* ordered Mg0.5Zn0.5O (space group Pmc2_1), neutral magnesium vacancy, simulation box of 32 atoms: HSEsol calculated widest gap near the Fermi level 2.743 eV, calculated gap between filled and empty levels 0.455 eV, net spin moment of the cell 2 μB, largest spin moment on one atom 0.494 μB; vs experiment: Mg0.5Zn0.5O (alloy): band gap = 4.5 eV (film)
* WMoSe3Te (space group P3m1), I substituting for Se (site 6 of 6), 16.7% I: LDA calculated gap between filled and empty levels 0.000 eV
* Fe (iron) (space group I4/mmm), substitutional aluminum atom, 1/32 substitution: SevenNet-0 (machine-learned potential) (remark: doubtful: it relaxed to a cell whose proportions differ from the given one's by over 8%) substitution energy -0.75 eV
* NbWMoS6 (space group Cm), sheet, 1 layer: PBE+D3(BJ) mean distance to the nearest neighbour 2.415 Å, height between the outermost atoms 3.149 Å, lattice constant a 3.220 Å, lattice constant b 16.74 Å
* Sr3As4 (space group Fdd2): r²SCAN lattice constant a 14.94 Å, lattice constant b 17.96 Å, lattice constant c 6.013 Å, density 4.630 g/cm³, mean distance to the nearest neighbour 2.772 Å, shortest distance between two atoms 2.476 Å; vs experiment: a = 14.84, b = 17.89, c = 5.97 Å (diffraction, on the paper's own axes)
* (010)-oriented In2GaAs3 surface (space group Imm2), film thickness 12.6 Å: HSE electron affinity 3.92 eV
* Cs2NiO2 (space group I4/mmm): GGA-PBEsol volume 25.4 Å³/atom
* antifluorite sodium telluride: PBE0@PBE calculated smallest direct gap 3.698 eV